First-principles data

cubic ordered MgSe0.75S0.25 (space group Pm-3m), +1.2% shear deformation between [001] and [110] by GGA-PBE (remark: without LO-TO splitting) => top optical phonon 229 cm-1
BaSr2Sn3O9 (space group P4/mmm), -3% biaxial strain in the (001) plane by GGA-PBEsol => hole mass (harmonic mean over directions) 1.292 m_e, energy relative to the unstrained cell 29.29 meV/atom, mean in-plane stress, positive in tension -11.94 GPa
hexagonal YH2Cl (space group P6/mmm) by GW (G0W0 from PBE) => theoretical band gap 1.59 eV
β′-molybdenum trioxide by rVV10 => energy of formation -2.11 eV/atom; vs expt.: MoO3 (orthorhombic, Pnma): formation enthalpy -745 kJ/mol (298 K)
SbVC2 (space group P63mc) by GGA-PBEsol => density of states within about 0.2 eV of the Fermi level 0.562 states/eV per atom
hexagonal Fe3Sn (space group P6_3/mmc), FM ordering by BLYP => density of states within about 0.2 eV of the Fermi level 0.599 states/eV per atom, spin polarisation near the Fermi level 0.65 %, largest spin moment on one atom 2.395 μB; vs expt.: Fe3Sn (P63/mmc): ordered moment 2.2 μB (for Fe, saturation magnetisation)
orthorhombic CoPd2Ni (space group Cmmm) by revPBE => density of states within about 0.2 eV of the Fermi level 1.422 states/eV per atom, mean Fermi velocity 2.460 10⁵ m/s, spin polarisation near the Fermi level -77.11 %, largest spin moment on one atom 2.032 μB
monoclinic HfMn3Fe3Ge6 (space group P2), [100] axis strained uniaxially by -2% by GGA-PBEsol => longest distance from Ge to its first shell of neighbours 2.739 Å, mean transverse strain 0.449 %
LaHfNO2 (space group Imma) by r²SCAN => density 8.687 g/cm³, mean distance to the nearest neighbour 2.151 Å, lattice constant a 5.747 Å, lattice constant b 8.348 Å, lattice constant c 5.792 Å, shortest distance from Hf to another atom 2.085 Å
hexagonal dipotassium disulfide (KS) (space group P6_3/mmc) by GW (G0W0 from PBEsol) => theoretical smallest direct gap 3.628 eV
monoclinic IrCu2Al6 (space group P2/m) by r²SCAN => density 5.432 g/cm³, mean distance to the nearest neighbour 2.500 Å, lattice constant a 5.067 Å, lattice constant b 4.230 Å, lattice constant c 6.889 Å, β of the conventional cell 94.95 °
In2PI (space group P3m1), +0.8% biaxial strain in the (0001) plane by PBE+D3(BJ) => density of states within about 0.4 eV of the Fermi level 0.211 states/eV per atom, energy relative to the unstrained cell 0.806 meV/atom, mean in-plane stress, positive in tension 0.578 GPa
Sc2GaAlO6 (space group P-6m2), -3.6% biaxial strain in the (11-20) plane, other dimensions held by SevenNet-0 (machine-learned potential) => energy relative to the unstrained cell 39.31 meV/atom, mean in-plane stress, positive in tension -17.24 GPa
hexagonal Pb3Si3P8 (space group P-6) by PET-OMat-S (machine-learned potential) => energy of formation 0.31 eV/atom
cubic Ag3Bi (space group Pm-3m) by GGA-PBE => energy of formation 0.06 eV/atom
trigonal MgZnSSe (space group P3m1) by GGA-PBEsol => density 3.703 g/cm³, mean distance to the nearest neighbour 2.412 Å, lattice constant a 3.995 Å, lattice constant c 13.02 Å, mean distance from the Mg site to its 4 nearest neighbours 2.458 Å
InPNi2O6 (space group R3) by HSEsol => theoretical smallest direct gap 3.425 eV, largest spin moment on one atom 1.676 μB
CrTiNbN3 (space group P3m1), -3% biaxial strain in the (0001) plane by GGA-PBEsol => net moment 0.36 μB/atom
orthorhombic NaCuH2S2 (space group Pccm) by HSE => theoretical band gap 2.98 eV
trigonal MoNiP2 (space group P-3m1), +1.6% isotropic strain within the (0001) plane by r²SCAN => density of states within about 0.2 eV of the Fermi level 0.266 states/eV per atom
orthorhombic PdAuSn8 (space group C222) by MACE-MPA-0 (machine-learned potential) (remark: without LO-TO splitting) => top optical phonon 138 cm-1
trigonal titanium dioxide (TiO2) (space group P3_221) by GFN1-xTB (tight binding) => volume 17.0 Å³/atom; vs expt.: TiO2 (P42/mnm): volume 10.39 Å³/atom (300 K, diffraction)
monoclinic PdTaNbSe6 (space group Cm), +1.5% isotropic strain within the (001) plane by rVV10 => theoretical band gap 0.00 eV
Mn3AgZn4 (space group Cmmm) by SevenNet-l3i5 (machine-learned potential) => bulk modulus 90 GPa